compound & space group & system & theory & remark & result & lab value \\
\hline
ullmannite NiSbS & - & (001) surface, 11.9 Å thick layer & DFT-r2SCAN & - & computed VBM–CBM gap 0.00 eV & bulk NiSbS (P213): band gap = 0 eV (metallic, no gap) \\
orthorhombic TaAu₃S₂Te₂ & Cmm2 & niobium-on-tantalum substitution (Nb(Ta)), 1 in every 4, with -0.8% equibiaxial strain parallel to (010) in the ordered crystal's frame & DFT-PBE & doubtful: it includes the strain energy of another functional's geometry & substitution energy -0.12 eV & - \\
trigonal hafnium zirconium titanium nitride (HfZrTiN₃) & P3m1 & carbon-on-nitrogen substitution (C(N)) (next to 3 Hf and 3 Zr), 1 out of 12 & DFT-PBE & - & near-Fermi-level density of states (DOS, window half-width ≈ 0.4 eV) 0.349 states/eV per atom & - \\
B2 AlCo & - & (110) surface, 8.0 Å thick layer & DFT-PBE & doubtful: it includes the strain energy of another functional's geometry & surface energy 2.15 J/m^2 & - \\
ZnS & P3m1 & Cl substituting for S (site 8 of 8), 12.5% Cl & rSCAN & doubtful & total spin magnetic moment of the cell 0.225 μB; largest on-site spin moment 0.045 μB & - \\
m-HfO₂ & - & (001) surface, 10.5 Å thick layer & DFT-PBE & - & electron affinity χ 2.89 eV & HfO2 (phase not stated): electron affinity = 2.5 eV \\
rhombohedral SbGaSe₂Te & R3m & 2D form, 2-layer-thick film & DFT-r2SCAN & doubtful & E_vac − EF 4.13 eV & - \\
orthorhombic nickel tin bismuth antimonide (Ni₆Sn₂BiSb) & Pmm2 & - & DFT-PBE & - & near-Fermi-level density of states (DOS, window half-width ≈ 0.4 eV) 0.516 states/eV per atom & - \\
NbWTe4 & Cm & sheet, 3 layers & DFT-r2SCAN & - & near-Fermi-level density of states (DOS, window half-width ≈ 0.2 eV) 0.473 states/eV per atom & - \\
orthorhombic SnGeSe₂ & Pmc2₁ & 2D form, 1 monolayer & HSE06@PBE & doubtful & electron affinity χ 3.52 eV & - \\
orthorhombic CrOCl & Pmmn & 2D form, 1 monolayer & vdW-DF-C09 & - & mh* (harmonic average over directions) 0.556 mₑ; largest on-site spin moment 2.846 μB & - \\
orthorhombic In₅N₂P₃ & Imm2 & - & DFT-PBEsol & - & E_f -0.03 eV atom⁻¹ & - \\
rhombohedral cobalt nickel silicide (CoNiSi₄) & R3̄m & neutral nickel-site vacancy (V(Ni)), relative to the pure elements, supercell of 24 atoms & SevenNet-0 (machine-learned potential) & - & ΔEf 1.98 eV & - \\
monoclinic Al₆As₅P & Cm & - & PBEsol+D3 & doubtful & electron effective mass 0.31 mₑ & - \\
monoclinic TaHfSSe₃ & Cm & antimony-on-sulfur substitution (Sb(S)), 25% Sb substitution & PBE+D3(BJ) & - & near-Fermi-level density of states (DOS, window half-width ≈ 0.4 eV) 0.368 states/eV per atom & - \\
monoclinic SnSSe & Cm & 2D form, 1 monolayer & PBE+D3(BJ) & - & cleavage energy 0.34 J/m^2 & - \\
berndtite (SnS₂) & P3̄m1 & - & optB88-vdW & - & computed largest energy gap near the Fermi level 1.288 eV; computed occupied-unoccupied gap 1.288 eV & optical gap = 2.29 eV (300 K, piezoreflectance) \\
orthorhombic platinum nickel silicide (PtNiSi₂) & Pmc2₁ & (010) surface, 17.6 Å thick layer & DFT-PBEsol & doubtful: it includes the strain energy of another functional's geometry & surface energy 2.32 J/m^2 & - \\
orthorhombic Al₃As₂Sb & Imm2 & - & DFT-PBEsol & without LO-TO splitting & ω_max(Γ) 351 cm-1 & - \\
trigonal gallium aluminum arsenide (Ga₂AlAs₃) & P3m1 & (112̄0) surface, 8.1 Å thick layer & DFT-PBEsol & doubtful: it includes the strain energy of another functional's geometry & surface energy 0.72 J/m^2 & - \\
monoclinic GaAlZrHf₅N₂ & Cm & - & DFT-PBE & doubtful: it includes the strain energy of another functional's geometry & E_f -0.97 eV atom⁻¹ & - \\
rhombohedral Al₂CS & R3m & - & DFT-PBE & - & E_f -0.47 eV atom⁻¹ & - \\
cubic copper aluminum chromium sulfide (CuAlCr₄S₈) & F4̄3m & neutral sulfur-site vacancy (V(S)) (next to 3 Cr and 1 Cu), relative to the pure elements, supercell of 28 atoms & PET-OMat-S (machine-learned potential) & - & ΔEf 2.71 eV & - \\
rhombohedral NbSiC₂ & R3m & - & DFT-PBE & - & near-Fermi-level density of states (DOS, window half-width ≈ 0.2 eV) 0.463 states/eV per atom; mean Fermi velocity ⟨vF⟩ 3.378 10⁵ m/s & - \\